DFT results

Q: What does PBE+U give for CdCoV₂O₇ [Ima2]?
A: The largest on-site spin moment is 2.730 μB.

Q: What does optB86b-vdW give for RuFeAl₂ [P4/mmm] (at 4 GPa) (remark: doubtful)?
A: The largest on-site spin moment is 0.760 μB.

Task: estimate the PBE result for AgCrHfS₄ [P2/m] (+1.6% uniaxial strain along [100]).
Answer: largest on-site spin moment 2.646 μB

Task: estimate the PBE+U result for K2Cr2Al2O7 [P-3m1].
Answer: largest on-site spin moment 2.900 μB

Task: estimate the PBE+U result for LiNiMo2O8 [C2/c].
Answer: largest on-site spin moment 1.820 μB

Task: estimate the PBE result for MnNbO₄ [Cmmm] (remark: not the ground state).
Answer: largest on-site spin moment 3.151 μB

When unstrained TlMnF3 (cubic perovskite, Pm-3m) is measured, the ordered moment is 4.9 μB (for Mn, 4.2 K, neutron diffraction).
Task: estimate the LDA result for cubic perovskite TlMnF₃ (on the lattice of KMnF3).
Answer: largest on-site spin moment 4.883 μB

Q: What does r2SCAN0 give for MnZnCl₂Br₂ [C2/m]?
A: The largest on-site spin moment is 4.532 μB.

Q: What does PBEsol give for Sr2TiMnO6 [P4/mmm] (+2% uniaxial strain along [100]) (remark: not the ground state)?
A: The largest on-site spin moment is 2.720 μB, the ΔE vs. the undeformed cell is 3.833 meV atom⁻¹ and the stress along the uniaxial loading direction (positive for tension) is 5.137 GPa.

Q: What does PBEsol give for Ce₂YScO₆ [P3m1] (at 8 GPa)?
A: The largest on-site spin moment is 0.870 μB.

Task: estimate the LDA+U result for MnCl₂ [C2/m].
Answer: largest on-site spin moment 4.569 μB

Q: What does HSE06 give for RuFeCTe [Pmn2₁] (remark: not the ground state)?
A: The largest on-site spin moment is 2.520 μB.

Q: What does PBE give for MnZrO₃ [R-3] (on the lattice of MnTiO3)?
A: The largest on-site spin moment is 4.278 μB.

Q: What does PBE+U give for Li2MnSi2O6 [C2/c]?
A: The largest on-site spin moment is 4.610 μB.

Task: estimate the rev-vdW-DF2 result for NiClBr [R3m].
Answer: largest on-site spin moment 1.381 μB

In experiments on Sr3NiIrO6 (R-3c), the ordered moment is 1.5 μB (rhombohedral chain structure (K4CdCl6-type), for Ni, 2 K, neutron powder diffraction).
Task: estimate the r2SCAN result for Sr3NiIrO6 [R-3c].
Answer: largest on-site spin moment 1.640 μB